Calculated properties

crystal & space group & experimental value & functional & remark & result \\
\hline
Zn6ZrSc & Amm2 & - & r²SCAN & - & product of resistivity and electron mean free path along the least favourable axis 20.9 ×10⁻¹⁶ Ω m² \\
V14MoAu & P4/mmm & - & r²SCAN & - & density of states at the Fermi energy including spin-orbit interaction 0.96 per eV per atom \\
MgRhCuZn & F-43m & - & r²SCAN & - & ΔH_f -0.31 eV/atom \\
InCuLa2Se4 & Cmcm & - & r2SCAN+rVV10 & - & normalized first moment of the occupied In 5s projected density of states about the VBM -3.09 eV; In 5p electron count per atom (filled states) 0.9; Se 4p electron count per atom (filled states) 4.7; normalized first moment of the occupied Se 4p projected density of states about the VBM -2.64 eV \\
LiScSi2O6 & C2/c & - & r²SCAN & - & ⟨q_Bader⟩(Li) 0.91 e; ⟨q_Bader⟩(Sc) 2.15 e; ⟨q_Bader⟩(Si) 3.34 e; ⟨q_Bader⟩(O) -1.62 e \\
HfScSi4 & Amm2 & - & r²SCAN & - & V_zz at the Sc nucleus -0.50 ×10²¹ V/m²; EFG asymmetry parameter η at the Sc site 0.42; Sc NQCC (absolute value) 2.64 MHz; highest nuclear quadrupole resonance frequency of scandium 0.556 MHz; V_zz at the Hf nucleus 2.78 ×10²¹ V/m²; EFG asymmetry parameter η at the Hf site 0.12 \\
Ba2LaNbO6 & P21/c & - & r²SCAN & - & effective mass of electrons 0.88 m0 \\
ReDy2O5 & I4/m & - & r²SCAN & 4f levels left out & energy above the ground-state hull 10 meV per atom; density 9.43 g/cm³; E_form (SOC) -3.085 eV/atom \\
AuSb2Se & C2/m & - & r²SCAN & - & bare conduction-electron plasma energy E_p 8.41 eV; smallest principal value of unscreened ħω_p 8.33 eV; lowest plasmon energy 16.18 eV; Q_LSP (−ε′/ε″) at 633 nm 2.2; opaque-surface solar absorptance α_sol 15 %; visible transmittance T_vis at a film thickness of 10 nm 21 % \\
PtCsIO6 & P312 & - & r2SCAN shifted to the HSE06 gap & - & direct-transition absorption onset at α = 1 × 10⁴ cm⁻¹ 3.90 eV; calculated onset energy in excess of the band gap E_g 0.09 eV; direct-transition absorption onset at α = 10 × 10⁴ cm⁻¹ 4.34 eV; linear absorption coefficient (direct transitions, 589 nm) 0.00 per μm; ideal PCE at 0.5 μm absorber thickness (direct transitions only) 0.1 % \\
V5GeSi2 & I4/mcm & - & r²SCAN & - & G 127 GPa; elastic modulus 313 GPa; Poisson's ratio 0.23; density 6.01 g/cm³; B 196 GPa; universal elastic anisotropy index 0.07 \\
C16H14 & P2_1 & - & HSE & - & calculated band gap E_g 3.85 eV \\
CaSc4Te6 & Cmcm & - & r2SCAN+rVV10 & - & shortest Sc–Te bond length 2.88 Å; shortest Ca–Te bond length 3.12 Å \\
IrTl3Na3O8 & R-3m & - & r²SCAN & - & transport spin polarisation -100 % \\
Zn5CoSc6 & Cmmm & - & r²SCAN & - & Sc 3d partial density of states at the Fermi level per eV per Sc atom 0.90; Co 3d partial density of states at the Fermi level per eV per Co atom 0.21; Zn 3d partial density of states at the Fermi level per eV per Zn atom 0.017 \\
VFe2KCl8 & P-1 & - & r2SCAN+U+rVV10 & - & shortest Fe–Cl bond length 2.22 Å; shortest V–Cl bond length 2.37 Å; shortest K–Cl bond length 3.18 Å \\
MoWSe4 & P-3m1 & Mo0.5W0.5Se2 (monolayer, P63/mmc): optical gap = 1.65 eV (monolayer, 12 K, photoluminescence) & HSE & - & calculated band gap E_g 1.38 eV \\
In4LaSr & F-43m & - & r²SCAN & - & plasma frequency ω_p 3.76 eV; root-mean-square Fermi velocity 5.18 ×10⁵ m/s; resistivity–mean free path product (ρλ) 20.4 ×10⁻¹⁶ Ω m² \\
MgRb2CsF5 & Immm & - & r²SCAN & - & m_h* along a 5.7 m0; b-axis hole effective mass 10 m0; m_h* (∥ c) 42 m0 \\
TaCsSiSe5 & P-1 & - & r2SCAN+rVV10 & - & atomic volume 28.5 Å3/atom \\
KTe3O6F & R-3 & - & r²SCAN & - & B/G ratio 2.11; longitudinal sound velocity 3.39 km s⁻¹; transverse sound velocity 1.83 km s⁻¹; average elastic wave velocity v_m 2.04 km s⁻¹; Debye temperature θ_D 238 K; minimum lattice contribution to the thermal conductivity 0.60 W/(m K) \\
ZnMgCaBa & F-43m & - & r²SCAN & - & small-sphere absorption in water over the 400–700 nm range 32 μm²/μm³; small-sphere absorption in water over the 700–1350 nm range 7.9 μm²/μm³ \\
GaLi2Rb3F9 & P-3m1 & - & r²SCAN & - & V_zz at the Li nucleus -0.01 ×10²¹ V/m²; V_zz at the Ga nucleus 0.01 ×10²¹ V/m² \\
Mn2LiNa3O6 & C2/m & - & r2SCAN+U & - & stiffness matrix element C11 266 GPa; stiffness matrix element C12 65.8 GPa; stiffness matrix element C13 46.9 GPa; stiffness matrix element C22 267 GPa; stiffness matrix element C23 48.8 GPa; stiffness matrix element C33 234 GPa \\